r2SCAN+rVV10 gives the (001) surface of Hf2CoIn in C2/m (no spin) a surface formation energy of 1.68 J/m^2.
a Pourbaix diagram (r2SCAN, with tabulated energies of ions and oxides) gives TaRu3 in #221 (pH: 7) a Pourbaix decomposition energy at pH 7 and 1.23 V of 4.27 eV per atom, an atomic fraction lost to dissolution or gas evolution at pH 7 and 1.23 V (excluding O and H) of 0.00 % and a volume of oxygen-bearing solid decomposition products relative to the original volume at 1.23 V and pH 7 of 2.3.
r²SCAN gives a (21-34) slab of Y3InO6 in #148 an E_vac − E_VBM of 4.77 eV.
r2SCAN+U predicts that Fe38O39 in #2 has a bulk modulus B0 of 171 GPa.
r2SCAN+rVV10 gives a (101) slab of Tl3PbBi in #12 a work function of 3.70 eV.
r²SCAN gives Ag8Cu8Hg8Ge7VS32 in I-4 (remark: the magnetic order is undecided) a largest local moment of 1.00 μ_B, a μ0M of 0.01 T and an energy of the lowest non-ferromagnetic order relative to the ferromagnetic state of 0.0 meV per magnetic atom.
RPBE predicts that a (001) slab of ZrNb2 in #139 has a hydrogen adsorption energy calculated with the RPBE functional of -0.583 eV.
r²SCAN gives the (331) surface of La2Sn2O7 in Fd-3m (remark: may be polar) a surface formation energy of 1.45 J/m^2.
r²SCAN predicts that Ti5Pd in #65 has a modulus of rigidity of 46 GPa and a tensile modulus of 122 GPa.
r²SCAN gives a (110) slab of cubic YSn3 a surface formation energy of 0.50 J/m^2.
r²SCAN predicts that a (001) slab of KBa2Al2F11 in #139 has a surface formation energy of 0.48 J/m^2.
QSGW with the vertex predicts that wurtzite GaN in P63mc has a vertex-corrected QSGW band gap of 3.84 eV and an Eg^dir (QSGW + vertex) of 3.84 eV. In the lab, it shows a band gap of 3.4 eV (wurtzite, optical) and a band gap of 3.39 eV (300 K).
GGA-PBEsol gives neutral V_Ga in Sc2GaTe in #63 (Ga-rich) a defect formation energy of 2.66 eV.
r²SCAN predicts that Co2InGe in #225 has a modulus of rigidity of 17 GPa and a tensile modulus of 50 GPa.
r2SCAN+rVV10 predicts that SrLa2O4 in #227 has a mean atomic volume of 19.4 Å³ per atom.
a learned potential (on structures that it relaxed and DFT didn't) predicts that MnTiO3-I (ion: Cu, by: interstitial, directions: 1) has a MLIP migration barrier of interstitial Cu along the lowest-energy path of 0.641 eV.